{"compound": "CaRh2Al10", "space_group": "Cmcm, #63", "method": "r²SCAN", "volume [Å³ per atom]": 16.2}
{"compound": "Ni8Ru", "space_group": "I4/mmm, #139", "method": "r²SCAN", "volume [Å³ per atom]": 11.0}
{"compound": "Ca5La", "space_group": "P-6m2, #187", "method": "r²SCAN", "volume [Å³ per atom]": 42.5}
{"compound": "Ag2Au4Al", "space_group": "Cmmm, #65", "method": "r²SCAN", "volume [Å³ per atom]": 17.4}
{"compound": "SrCaZn2Sn2", "space_group": "P-3m1", "method": "r²SCAN", "volume [Å³ per atom]": 26.6}
{"compound": "C5H3N3OS", "space_group": "C2/c, #15", "method": "r²SCAN+rVV10", "volume [Å³ per atom]": 11.7, "experiment": "volume 12.35 Å³/atom (153 K, diffraction)"}
{"compound": "Li3Tl3MgBr8", "space_group": "R-3m, #166", "method": "r²SCAN+rVV10", "volume [Å³ per atom]": 28.1}
{"compound": "Cu2SbSe4", "space_group": "P-42m, #111", "method": "r²SCAN", "volume [Å³ per atom]": 24.2}